Computed values

Task: estimate the PBEsol result for HfZrO4 (No. 115) (+3% (001) biaxial strain).
Answer: mean electronic relative permittivity 5.331

Task: estimate the rSCAN result for SnSi4C5 (No. 156).
Answer: hole mass (harmonic mean over directions) 0.593 m_e

Q: What does HSE06@PBE give for Cs2MgH2F2 (No. 139) (uniaxial strain ∥ [001]: +3%)?
A: The computed band gap is 4.84 eV.

Task: estimate the r2SCAN result for ZrMn4Al8 (No. 139) (pressure: 2 GPa).
Answer: lattice constant a 8.603 Å, lattice constant c 4.820 Å, density 4.904 g/cm³, mean distance to the nearest neighbour 2.528 Å, shortest distance from Zr to its first shell of neighbours 2.937 Å and longest distance from Zr to its first shell of neighbours 3.272 Å

Task: estimate the PBEsol result for ScInSi2O7 (No. 5).
Answer: shortest distance from Si to its first shell of neighbours 1.621 Å and longest distance from Si to its first shell of neighbours 1.647 Å

Q: What does PBE+D3(BJ) give for tetragonal K2SnCl6?
A: The computed smallest direct gap is 2.759 eV.

Q: What does PBE give for MgCdZnTe3 (No. 156)?
A: The density of states within about 0.2 eV of the Fermi level is 0.335 states/eV per atom.

Q: What does Stillinger-Weber (force field) give for a 2D sheet of W2MoS6 (+4.8% uniaxial strain along the shortest lattice vector)?
A: The energy relative to the unstrained cell is 21.41 meV/atom and the uniaxial stress, positive in tension is 4.896 N/m.

Q: What does PBE give for Ti2NbMoSi4 (Pmm2)?
A: The density of states within about 0.2 eV of the Fermi level is 0.508 states/eV per atom.

Q: What does PBE+D3(BJ) give for ZnGeN2 (No. 187) (remark: doubtful)?
A: The density of states within about 0.2 eV of the Fermi level is 0.338 states/eV per atom.

Q: What does PBEsol+SOC give for TiTa (No. 65) (uniaxial strain ∥ [100]: +1.2%)?
A: The density of states within about 0.2 eV of the Fermi level is 1.795 states/eV per atom and the mean Fermi velocity is 3.332 10⁵ m/s.

Task: estimate the r²SCAN+rVV10 result for cubic perovskite LaScO3 (No. 221) (remark: doubtful: it includes the strain energy of another functional's geometry).
Answer: energy relative to the I4/mcm structure 144.3 meV/atom

Q: What does PBEsol give for LuSe (No. 194)?
A: The density of states at the Fermi level is 0.721 states/eV per atom and the mean Fermi velocity is 4.321 10⁵ m/s.

Q: What does LDA give for D022 TiAl3 (pressure: 3 GPa)?
A: The density of states within about 0.2 eV of the Fermi level is 0.417 states/eV per atom and the mean Fermi velocity is 4.690 10⁵ m/s.

Q: What does PBEsol give for VNb2CN2 (No. 187)?
A: The formation energy is -0.95 eV per atom.

Q: What does EAM (force field) give for MoCo2Al (No. 225) (uniaxial strain ∥ [001]: +3%)?
A: The volume is 13.7 Å³ per atom.

Q: What does RPBE give for TaNb5As3P3 (No. 8) (+3.6% shear, axes [010] and [001])?
A: The density of states within about 0.4 eV of the Fermi level is 0.285 states/eV per atom.

Q: What does PBEsol give for MgCdSn2O6 (No. 146)?
A: The electron effective mass is 0.22 electron masses.

Task: estimate the PBE+U result for Mg2CdZnO4 (P3m1) (at 1.5 GPa) (remark: doubtful).
Answer: static dielectric constant 8.1

Experiment gives Al0.5Ga0.5N (alloy, P63mc) an electronic permittivity of 4.4 (film, in the basal plane, infrared ellipsometry).
Q: What does r2SCAN give for AlGaN2 (R-3m)?
A: The lowest optical phonon at the zone centre (negative if imaginary) is 201.8 cm⁻¹, the mean electronic relative permittivity is 5.771, the long-wavelength refractive index (mean over directions) is 2.402 and the birefringence (extraordinary less ordinary index) is 0.008.

Task: estimate the PBE+U result for EuCo9In2 (No. 127).
Answer: largest spin moment on one atom 6.710 μB

Q: What does HSE06@PBE give for SnGe2SiO8 (No. 71)?
A: The computed smallest direct gap is 3.428 eV.

Q: What does PBE give for InGaSbAs3 (No. 156) (lattice fixed to that of InGaAlAs3)?
A: The mean distance to the nearest neighbour is 2.508 Å and the mean distance from the Sb site to its 4 nearest neighbours is 2.682 Å.

Experiment gives AgTaO3 (R3c) a volume of 12.10 Å³/atom (diffraction).
Task: estimate the SevenNet-0 (machine-learned potential) result for AgTaO3 (R-3c).
Answer: volume 12.5 Å³ per atom

Task: estimate the PBEsol result for InGaAl2S5O (No. 1) (+1.5% (001) biaxial strain).
Answer: volume 19.1 Å³ per atom

Q: What does PBE give for CoGe (No. 221) (lattice fixed to that of CoFe) (remark: doubtful)?
A: The magnetic moment is 0.28 μB per atom.

Q: What does GFN1-xTB (tight binding) give for Mo4S3Se5 (Pm) (remark: doubtful: it relaxed to a cell whose proportions differ from the given one's by over 8%)?
A: The volume is 19.4 Å³ per atom.

Task: estimate the MACE-MPA-0 (machine-learned potential) result for Cu2InGaO4 (P-3m1) (at 6 GPa).
Answer: volume 12.4 Å³ per atom

Task: estimate the GFN1-xTB (tight binding) result for GaAl2P3 (Cm) (+1.5% uniaxial strain along [001]).
Answer: volume 22.0 Å³ per atom

Q: What does r²SCAN+D3(BJ) give for simple cubic Sb (relaxed from P21/m) (remark: doubtful: it includes the strain energy of another functional's geometry)?
A: The energy relative to the Pm-3m structure is -15.57 meV/atom.

When Li3PO4 (Pnma) is measured, the band gap is 8.0 eV (γ, single crystal).
Q: What does HSE06@PBE give for gamma-Li3PO4?
A: The computed smallest direct gap is 7.582 eV.

Q: What does PBEsol give for MnCrGa2 (No. 225)?
A: The density of states within about 0.2 eV of the Fermi level is 0.645 states/eV per atom, the mean Fermi velocity is 3.450 10⁵ m/s, the spin polarisation near the Fermi level is -55.25 % and the largest spin moment on one atom is 2.069 μB.